First-principles data

crystal & space group & functional & result & experiment \\
\hline
barium copper iodide (Ba$_{2}$Cu$_{2}$I) & P-6m2, no. 187 & DFT-PBEsol & phonon-limited electrical resistivity at 300 K in the lowest-resistivity direction 38.10 μΩ cm; electrical resistivity anisotropy ratio (max/min) 25.84; electron-phonon resistivity at 77 K in the Ziman approximation 12.31 μΩ cm; phonon-limited temperature coefficient of resistivity α (300 K) 0.34 % per K; Drude scattering time τ at 300 K 9.8 fs; PBEsol plasma energy 2.98 eV & - \\
scandium titanium nitride (ScTi$_{2}$N$_{3}$) & P-3m1, no. 164 & DFT-PBEsol & phonon-limited electrical resistivity at 300 K in the lowest-resistivity direction 19.05 μΩ cm; electrical resistivity anisotropy ratio (max/min) 1.44; 300 K nanowire resistivity for a square cross section 8 nm on a side 29.8 μΩ cm & - \\
calcium rhodium hydride (Ca$_{4}$Rh$_{3}$H$_{12}$) & Im-3m, no. 229 & DFT-PBEsol & phonon-limited electrical resistivity at 300 K in the lowest-resistivity direction 3.86 μΩ cm; electrical resistivity anisotropy ratio (max/min) 1.00; electron-phonon resistivity at 77 K in the Ziman approximation 0.30 μΩ cm; phonon-limited temperature coefficient of resistivity α (300 K) 0.631 % per K; Drude scattering time τ at 300 K 54.7 fs; PBEsol plasma energy 4.81 eV & - \\
lithium hydride (Li$_{3}$H$_{2}$) & R-3m, no. 166 & DFT-r2SCAN & phonon-limited electrical resistivity at 300 K in the lowest-resistivity direction 11.33 μΩ cm & - \\
Heusler Co$_{2}$VSn & - & DFT-PBEsol & phonon-limited electrical resistivity at 300 K in the lowest-resistivity direction 115.19 μΩ cm & - \\
Rh$_{2}$FeGa intermetallic & Fm-3m, no. 225 & DFT-PBEsol & phonon-limited electrical resistivity at 300 K in the lowest-resistivity direction 6.85 μΩ cm; mean spin polarisation of the phonon-limited current 97 %; unsigned mean current spin polarisation with phonon scattering alone 97 %; phonon-limited current spin polarization P, maximized over direction 97 % & - \\
NbBeB & P-6m2 & DFT-PBEsol & phonon-limited electrical resistivity at 300 K in the lowest-resistivity direction 13.40 μΩ cm; electrical resistivity anisotropy ratio (max/min) 1.03; electron-phonon resistivity at 77 K in the Ziman approximation 1.06 μΩ cm; phonon-limited temperature coefficient of resistivity α (300 K) 0.49 % per K; Drude scattering time τ at 300 K 86.1 fs; PBEsol plasma energy 2.04 eV & - \\
zirconium diarsenide & P4/nmm, no. 129 & DFT-PBEsol & phonon-limited electrical resistivity at 300 K in the lowest-resistivity direction 15.66 μΩ cm; electrical resistivity anisotropy ratio (max/min) 4.95; electron-phonon resistivity at 77 K in the Ziman approximation 3.16 μΩ cm; phonon-limited temperature coefficient of resistivity α (300 K) 0.36 % per K; Drude scattering time τ at 300 K 8.8 fs; PBEsol plasma energy 5.12 eV & - \\
lithium copper silicide (Li$_{2}$CuSi) & F-43m, no. 216 & DFT-PBEsol & phonon-limited electrical resistivity at 300 K in the lowest-resistivity direction 6.43 μΩ cm; electrical resistivity anisotropy ratio (max/min) 1.00; electron-phonon resistivity at 77 K in the Ziman approximation 0.63 μΩ cm; phonon-limited temperature coefficient of resistivity α (300 K) 0.41 % per K; Drude scattering time τ at 300 K 15.4 fs; PBEsol plasma energy 7.02 eV & - \\
A15 Zr$_{3}$Sn & - & DFT-PBEsol & phonon-limited electrical resistivity at 300 K in the lowest-resistivity direction 85.23 μΩ cm; electrical resistivity anisotropy ratio (max/min) 1.00; electron-phonon resistivity at 77 K in the Ziman approximation 15.50 μΩ cm; phonon-limited temperature coefficient of resistivity α (300 K) 0.35 % per K; Drude scattering time τ at 300 K 3.8 fs; PBEsol plasma energy 3.88 eV & - \\
CaIrH3 & Pm-3m & DFT-PBEsol & phonon-limited electrical resistivity at 300 K in the lowest-resistivity direction 2.33 μΩ cm; electrical resistivity anisotropy ratio (max/min) 1.00; electron-phonon resistivity at 77 K in the Ziman approximation 0.25 μΩ cm; phonon-limited temperature coefficient of resistivity α (300 K) 0.60 % per K; Drude scattering time τ at 300 K 43.0 fs; PBEsol plasma energy 6.99 eV & - \\
cubic rhenium trioxide & Pm-3m, no. 221 & DFT-PBEsol & phonon-limited electrical resistivity at 300 K in the lowest-resistivity direction 5.23 μΩ cm; electrical resistivity anisotropy ratio (max/min) 1.00; electron-phonon resistivity at 77 K in the Ziman approximation 0.29 μΩ cm; phonon-limited temperature coefficient of resistivity α (300 K) 0.555 % per K; Drude scattering time τ at 300 K 27.5 fs; PBEsol plasma energy 5.83 eV & plasma energy 5.5 eV \\
nickel mercury tin sulfide (Ni$_{3}$HgSnS$_{2}$) & R-3m, no. 166 & DFT-PBEsol & phonon-limited electrical resistivity at 300 K in the lowest-resistivity direction 35.81 μΩ cm; electrical resistivity anisotropy ratio (max/min) 2.29; 300 K nanowire resistivity for a square cross section 8 nm on a side 72.3 μΩ cm & - \\
epsilon-NiIn & P6/mmm, no. 191 & DFT-r2SCAN & phonon-limited electrical resistivity at 300 K in the lowest-resistivity direction 3.49 μΩ cm; electrical resistivity anisotropy ratio (max/min) 7.26; r2SCAN electron-phonon resistivity at 77 K in the Ziman approximation 1.34 μΩ cm; r2SCAN phonon-limited TCR at 300 K 0.36 % per K; electron transport lifetime τ$_{tr}$ at 300 K (Drude model, r2SCAN) 22.3 fs; Drude plasma frequency calculated with r2SCAN 5.17 eV & - \\
Hf$_{2}$Hg intermetallic & I4/mmm, no. 139 & DFT-PBEsol & phonon-limited electrical resistivity at 300 K in the lowest-resistivity direction 50.73 μΩ cm; electrical resistivity anisotropy ratio (max/min) 1.24; electron-phonon resistivity at 77 K in the Ziman approximation 11.66 μΩ cm; phonon-limited temperature coefficient of resistivity α (300 K) 0.343 % per K; Drude scattering time τ at 300 K 5.3 fs; PBEsol plasma energy 4.14 eV & - \\
cobalt digermanide & Fm-3m, no. 225 & DFT-PBEsol & phonon-limited electrical resistivity at 300 K in the lowest-resistivity direction 17.97 μΩ cm; electrical resistivity anisotropy ratio (max/min) 1.00; 300 K nanowire resistivity for a square cross section 8 nm on a side 28.8 μΩ cm & - \\
LaAu$_{2}$Al$_{2}$ intermetallic & P4/nmm, no. 129 & DFT-PBEsol & phonon-limited electrical resistivity at 300 K in the lowest-resistivity direction 24.61 μΩ cm; electrical resistivity anisotropy ratio (max/min) 1.85; electron-phonon resistivity at 77 K in the Ziman approximation 5.63 μΩ cm; phonon-limited temperature coefficient of resistivity α (300 K) 0.35 % per K; Drude scattering time τ at 300 K 7.3 fs; PBEsol plasma energy 4.81 eV & - \\
ZrBeSi & P-6m2 & DFT-PBEsol & phonon-limited electrical resistivity at 300 K in the lowest-resistivity direction 11.48 μΩ cm; electrical resistivity anisotropy ratio (max/min) 1.15; electron-phonon resistivity at 77 K in the Ziman approximation 1.04 μΩ cm; phonon-limited temperature coefficient of resistivity α (300 K) 0.44 % per K; Drude scattering time τ at 300 K 64.5 fs; PBEsol plasma energy 2.46 eV & - \\
LiAg3 & I4/mmm & DFT-PBEsol & phonon-limited electrical resistivity at 300 K in the lowest-resistivity direction 3.23 μΩ cm; electrical resistivity anisotropy ratio (max/min) 1.09; electron-phonon resistivity at 77 K in the Ziman approximation 0.58 μΩ cm; phonon-limited temperature coefficient of resistivity α (300 K) 0.37 % per K; Drude scattering time τ at 300 K 24.4 fs; PBEsol plasma energy 7.66 eV & - \\
Zr2Cu & I4/mmm & DFT-r2SCAN & phonon-limited electrical resistivity at 300 K in the lowest-resistivity direction 31.67 μΩ cm; electrical resistivity anisotropy ratio (max/min) 1.31; r2SCAN electron-phonon resistivity at 77 K in the Ziman approximation 6.83 μΩ cm; r2SCAN phonon-limited TCR at 300 K 0.35 % per K; electron transport lifetime τ$_{tr}$ at 300 K (Drude model, r2SCAN) 9.7 fs; Drude plasma frequency calculated with r2SCAN 3.83 eV & - \\
lithium palladium germanide (Li$_{2}$PdGe$_{2}$) & I4$_{1}$/amd, no. 141 & DFT-PBEsol & phonon-limited electrical resistivity at 300 K in the lowest-resistivity direction 14.09 μΩ cm; electrical resistivity anisotropy ratio (max/min) 1.50; electron-phonon resistivity at 77 K in the Ziman approximation 2.65 μΩ cm; phonon-limited temperature coefficient of resistivity α (300 K) 0.36 % per K; Drude scattering time τ at 300 K 9.6 fs; PBEsol plasma energy 5.67 eV & - \\
lanthanum nickel zinc silicide (LaNiZnSi$_{2}$) & I-4m2, no. 119 & DFT-PBEsol & phonon-limited electrical resistivity at 300 K in the lowest-resistivity direction 17.01 μΩ cm; electrical resistivity anisotropy ratio (max/min) 1.23; electron-phonon resistivity at 77 K in the Ziman approximation 2.78 μΩ cm; phonon-limited temperature coefficient of resistivity α (300 K) 0.37 % per K; Drude scattering time τ at 300 K 16.8 fs; PBEsol plasma energy 4.00 eV & - \\
strontium rhodium germanide (SrRh$_{2}$Ge$_{2}$) & I4/mmm, no. 139 & DFT-PBEsol & phonon-limited electrical resistivity at 300 K in the lowest-resistivity direction 10.06 μΩ cm; electrical resistivity anisotropy ratio (max/min) 1.98; electron-phonon resistivity at 77 K in the Ziman approximation 2.48 μΩ cm; phonon-limited temperature coefficient of resistivity α (300 K) 0.36 % per K; Drude scattering time τ at 300 K 20.0 fs; PBEsol plasma energy 4.04 eV & - \\
lead thorium telluride (PbThTe) & P4/nmm, no. 129 & DFT-r2SCAN & phonon-limited electrical resistivity at 300 K in the lowest-resistivity direction 9.24 μΩ cm; electrical resistivity anisotropy ratio (max/min) 25.79; r2SCAN electron-phonon resistivity at 77 K in the Ziman approximation 2.82 μΩ cm; r2SCAN phonon-limited TCR at 300 K 0.34 % per K; electron transport lifetime τ$_{tr}$ at 300 K (Drude model, r2SCAN) 19.8 fs; Drude plasma frequency calculated with r2SCAN 4.26 eV & - \\
strontium beryllium silicide (SrBeSi) & P-6m2, no. 187 & DFT-r2SCAN & phonon-limited electrical resistivity at 300 K in the lowest-resistivity direction 43.38 μΩ cm & - \\
calcium aluminum germanide (CaAl$_{2}$Ge$_{2}$) & P-3m1, no. 164 & DFT-PBEsol & phonon-limited electrical resistivity at 300 K in the lowest-resistivity direction 44.99 μΩ cm; electrical resistivity anisotropy ratio (max/min) 1.93; electron-phonon resistivity at 77 K in the Ziman approximation 8.31 μΩ cm; phonon-limited temperature coefficient of resistivity α (300 K) 0.37 % per K; Drude scattering time τ at 300 K 21.8 fs; PBEsol plasma energy 2.05 eV & - \\
LiPd2Sb & Fm-3m & DFT-r2SCAN & phonon-limited electrical resistivity at 300 K in the lowest-resistivity direction 18.07 μΩ cm; electrical resistivity anisotropy ratio (max/min) 1.00; r2SCAN electron-phonon resistivity at 77 K in the Ziman approximation 3.98 μΩ cm; r2SCAN phonon-limited TCR at 300 K 0.343 % per K; electron transport lifetime τ$_{tr}$ at 300 K (Drude model, r2SCAN) 5.6 fs; Drude plasma frequency calculated with r2SCAN 6.95 eV & - \\
niobium aluminum boride (NbAlB$_{4}$) & P6/mmm, no. 191 & DFT-r2SCAN & phonon-limited electrical resistivity at 300 K in the lowest-resistivity direction 7.15 μΩ cm; electrical resistivity anisotropy ratio (max/min) 1.54; r2SCAN electron-phonon resistivity at 77 K in the Ziman approximation 0.46 μΩ cm; r2SCAN phonon-limited TCR at 300 K 0.489 % per K; electron transport lifetime τ$_{tr}$ at 300 K (Drude model, r2SCAN) 27.2 fs; Drude plasma frequency calculated with r2SCAN 4.71 eV & - \\
La$_{2}$AsTe & R-3m, no. 166 & DFT-PBEsol & phonon-limited electrical resistivity at 300 K in the lowest-resistivity direction 22.87 μΩ cm; electrical resistivity anisotropy ratio (max/min) 1.30; electron-phonon resistivity at 77 K in the Ziman approximation 4.54 μΩ cm; phonon-limited temperature coefficient of resistivity α (300 K) 0.35 % per K; Drude scattering time τ at 300 K 14.6 fs; PBEsol plasma energy 3.68 eV & - \\
lanthanum osmium silicide (LaOs$_{2}$Si$_{2}$) & I4/mmm, no. 139 & DFT-PBEsol & phonon-limited electrical resistivity at 300 K in the lowest-resistivity direction 10.85 μΩ cm; electrical resistivity anisotropy ratio (max/min) 2.29; electron-phonon resistivity at 77 K in the Ziman approximation 2.79 μΩ cm; phonon-limited temperature coefficient of resistivity α (300 K) 0.37 % per K; Drude scattering time τ at 300 K 14.7 fs; PBEsol plasma energy 4.37 eV & - \\
Li$_{2}$IrPd intermetallic & R-3m, no. 166 & DFT-PBEsol & phonon-limited electrical resistivity at 300 K in the lowest-resistivity direction 4.96 μΩ cm; electrical resistivity anisotropy ratio (max/min) 49.78; electron-phonon resistivity at 77 K in the Ziman approximation 1.28 μΩ cm; phonon-limited temperature coefficient of resistivity α (300 K) 0.358 % per K; Drude scattering time τ at 300 K 16.1 fs; PBEsol plasma energy 6.43 eV & - \\
δ-Ni$_{2}$Al$_{3}$ & - & DFT-PBEsol & phonon-limited electrical resistivity at 300 K in the lowest-resistivity direction 4.72 μΩ cm; electrical resistivity anisotropy ratio (max/min) 1.40; electron-phonon resistivity at 77 K in the Ziman approximation 0.44 μΩ cm; phonon-limited temperature coefficient of resistivity α (300 K) 0.41 % per K; Drude scattering time τ at 300 K 32.6 fs; PBEsol plasma energy 5.36 eV & - \\